When the molybdenum tin phosphide Mo₂SnP (Pmn2₁, #31) (same cell size and shape as Mo₂AsP) is calculated with r2SCAN meta-GGA, the mean distance to the nearest neighbour is 2.470 Å and the mean distance from the Sn site to its 8 nearest neighbours is 2.717 Å.
We ran DFT (PBEsol) on intermetallic Ti₄PtAg (P4/mmm, #123) and found that its lowest optical phonon at the zone centre (negative if imaginary) is 85.51 cm⁻¹.
We ran DFT (PBEsol) on the molybdenum titanium carbide Mo₂TiC₃ (I4/mmm, #139) and found that its lowest optical phonon at the zone centre (negative if imaginary) is 141.9 cm⁻¹.
We ran HSE06 hybrid DFT on intermetallic Au₂CuAl₃ (P3̄m1, #164) and found that its volume is 16 Å³/atom.
When Co2Si (P-62m) is calculated with DFT (PBEsol), the magnetic moment is 0.5 μB/atom.
When Hg₄S₃Se (I4/mmm, #139) is calculated with DFT (PBEsol), the lowest optical phonon at the zone centre (negative if imaginary) is 41.90 cm⁻¹.
We ran r²SCAN+D4 on Rb2Ag2ThO4 (C2/m) (on the lattice of Rb2Na2ThO4) and found that its static dielectric constant is 12.
When the molybdenum tantalum niobium carbide Mo₂TaNbC₄ (Pmm2, #25) is calculated with r2SCAN meta-GGA, the volume is 11 Å³/atom.
We ran HSE06 hybrid DFT on the gallium indium arsenide GaInAs₂ (R3̄m, #166) (remark: without LO-TO splitting) and found that its highest zone-center phonon is 153 cm-1.
We ran HISS on NiAs-type TiSe (P6₃/mmc, #194) ((112̄0) in-plane biaxial strain of -1%) and found that its volume is 16 Å³/atom. As measured, unstrained TiSe (P63/mmc) has a volume of 17.06 Å³/atom (diffraction).
When Li₂Hg₂PSb (R3m, #160) (-0.5% axial strain in the [11̄00] direction) is calculated with PET-MAD-S 1.6 (machine-learned potential), the energy relative to the unstrained cell is 0.043 meV/atom and the uniaxial stress, positive in tension is -0.210 GPa.
We ran LMBJ on K₂MgH₃F (Immm, #71) and found that its hole mass (harmonic mean over directions) is 3.284 m_e.
We ran DFT (PBEsol) on the yttrium scandium indium nitride YSc₂InN₄ (P4/mmm, #123) ((001) in-plane biaxial strain of +1%) and found that its energy relative to the unstrained cell is 2.752 meV/atom and its mean in-plane stress, positive in tension is 3.666 GPa.
When Sn₄Ge₇Pb (P3m1, #156) is calculated with DFT (PBEsol), the density of states within about 0.4 eV of the Fermi level is 0.178 states/eV per atom, the shear modulus (Hill average) is 26.23 GPa, the Young's modulus (Hill average) is 67.22 GPa, the elastic constant C11 is 85.11 GPa, the elastic constant C12 is 38.07 GPa and the elastic constant C13 is 26.48 GPa.
When PbSnTe2 (R3m) (+1.2% uniaxial strain along [1-100]) is calculated with HISS, the theoretical smallest direct gap is 1.490 eV, the energy relative to the unstrained cell is 0.606 meV/atom and the uniaxial stress, positive in tension is 0.458 GPa.
When Cd₄Zn₂Se₅Te (Cm, #8) is calculated with DFT (PBEsol) (remark: doubtful), the static dielectric constant is 11.